HSE06 hybrid DFT run on rhombohedral Al₄BAs₅ (No. 160) finished: calculated E_g (direct) = 1.039 eV, hole eff. mass (directional harmonic avg.) = 0.232 m_e
PBEsol0 run on cubic Ba₂PSbO₆ (No. 225) finished: calculated E_g (direct) = 4.563 eV
r2SCAN meta-GGA run on trigonal MgBeZnSe₃ (No. 156), [11̄00]–[0001] shear strain: +3.6% finished: calculated E_g (direct) = 2.725 eV
DFT-LDA run on tetragonal CdGeN₂ (No. 122), under biaxial strain of -0.8% in the (001) plane finished: calculated E_g (direct) = 0.966 eV
HSE06 hybrid DFT run on Zr4Pt3NiGe4 (R3m) finished: calculated E_g (direct) = 1.757 eV
v2-sregTM run on tetragonal Cs₂MgH₄ (No. 139), uniaxially strained by +1.6% along [100], zero transverse strain finished: calculated E_g (direct) = 3.213 eV
r2SCAN50 run on orthorhombic GaAlAsSb (No. 25), pressurized to 1.5 GPa finished: calculated E_g (direct) = 3.130 eV
HSE06 hybrid DFT run on trigonal ZrTi₂Pt₃Si₃ (No. 156), +2% biaxial strain in (0001), no Poisson relaxation finished: calculated E_g (direct) = 2.151 eV
TASK run on GaAl2BAs4 (R3m) finished: calculated E_g (direct) = 0.779 eV
vdW-DF-cx run on orthorhombic Ga₂AlN₃ (No. 44) finished: calculated E_g (direct) = 2.573 eV [measured: Ga2AlN3 (alloy, P63mc): band gap = 4.09 eV (film, photoluminescence peak)]
optB88-vdW run on rhombohedral GeSb₂Te₄ (No. 160), +1% axial strain in the [112̄0] direction finished: calculated E_g (direct) = 0.296 eV
mBEEF run on monoclinic Cs₂Li₂Cd₂Se₃S (No. 5) finished: calculated E_g (direct) = 2.573 eV